Crystal; Symmetry; System; Method; Remark; Result; expt.
TaNbP2; Imm2; -; MACE-MPA-0 (machine-learned potential); -; bulk modulus B 207 GPa; -
Na2Be3S4; P-6m2; +2.4% biaxial strain in (0001), no Poisson relaxation; rSCAN; -; CBM effective mass 0.57 m₀; -
FePb2TaO6; Fm-3m; -; PET-OMat-S (machine-learned potential); -; cell volume per atom 12.7 A^3/atom; -
Mg2InVO6; Cc; +1% biaxial strain parallel to (001); r2SCAN meta-GGA; -; "longest O–X distance (X = first-shell neighbor) 2.145 Å; out-of-plane strain normal to (001) -1.017 %"; -
LiNbS3; R3c; at 16 GPa; PET-OMAD-S (machine-learned potential); -; cell volume per atom 15.2 A^3/atom; -
MoGeO4; Cmmm; -; DFT (PBE); -; "lattice parameter a 6.546 Å; cell length b 6.730 Å; lattice parameter c 2.879 Å; crystal density 6.091 g/cm^3; mean nearest-neighbour (NN) spacing 1.929 Å"; -
RhPt3Al6; P3m1; -; PET-OMat-S (machine-learned potential); -; "shear modulus (VRH average) 67.76 GPa; E_VRH 176.5 GPa; elastic stiffness coefficient c11 229.4 GPa; elastic stiffness coefficient c12 108.6 GPa; elastic stiffness coefficient c13 100.8 GPa; elastic stiffness coefficient c33 260.1 GPa"; -
WGeSi; I4mm; -; DFT (PBEsol); -; "DOS near E_F (about ±0.2 eV) 0.150 states/eV per atom; ⟨v_F⟩ 4.992 10⁵ m/s; shear modulus (VRH average) 168.4 GPa; E_VRH 401.1 GPa; elastic stiffness coefficient c11 391.6 GPa; elastic stiffness coefficient c12 139.9 GPa"; -
ZnGeO2; P4/nmm; -; DFT-LDA; -; formation energy -1.28 eV per atom; -
PbSnO2; R3m; -; r2SCAN meta-GGA; -; cell volume per atom 18.2 A^3/atom; -
NaBiTi2O6; P4mm; +1.5% biaxial strain in the (001) plane, other dimensions held; PW91; doubtful: it relaxed to a cell whose proportions differ from the given one's by over 8%; "hole effective mass (harmonic mean over directions) 1.584 m₀; E_strain 4.706 meV/atom; half-trace of the in-plane stress tensor (compression negative) 3.767 GPa"; -
TaNbAsP; Cm; uniaxial strain ε = -0.75% along [010]; DFT (PBEsol); -; "longest Ta–X distance (X = first-shell neighbor) 2.617 Å; strain averaged over the two transverse directions 0.243 %"; -
NbMn; R-3m; -; DFT-LDA; -; "DOS near E_F (about ±0.2 eV) 0.953 states/eV per atom; ⟨v_F⟩ 4.709 10⁵ m/s"; -
MnSb2Se4; C2/m; spins ferromagnetic; DFT-LDA; doubtful: the gap is so narrow that the bands may be crossed or inverted; calculated energy gap 0.06 eV; MnSb2Se4 (C2/m): band gap 0.31 eV (powder, infrared diffuse reflectance)
HfSnSe4; Cmmm; -; DFT (PBEsol); -; DOS near E_F (about ±0.2 eV) 0.182 states/eV per atom; -
BPO4; C2; -; revPBE+D3(BJ); -; calculated energy gap 3.75 eV; -
Y2Si2O7; P21/m; -; RPBE; doubtful: it includes the strain energy of another functional's geometry; formation energy -3.08 eV per atom; -
Nd2Ni5B4; C2/m; -; DFT (PBE); -; formation energy -0.47 eV per atom; -
ZrW2MoN4; P3m1; uniaxial strain ε = +1% along [11-20]; r2SCAN meta-GGA; -; cell volume per atom 10.6 A^3/atom; -
AlI3O9; P63; -; DFT (PBEsol); -; formation energy -0.96 eV per atom; -
CdHgSTe; P3m1; +1.6% biaxial strain in the (0001) plane, other dimensions held; Stillinger-Weber (force field); -; lowest zone-center optical phonon frequency (negative if imaginary) 55.28 cm-1; -
ScInAlN3; P3m1; -4.5% uniaxial strain along [1-100], other dimensions held; DFT-LDA; -; "mean nearest-neighbour (NN) spacing 2.086 Å; smallest first-neighbour distance of nitrogen 2.007 Å; longest N–X distance (X = first-shell neighbor) 2.270 Å"; -
Ca2CeWS6; P4/mmm; -; DFT (PBEsol); -; formation energy -1.05 eV per atom; -
GeSi2O6; C222; -3% biaxial strain in the (001) plane; DFT (PBE); -; CBM effective mass 0.54 m₀; -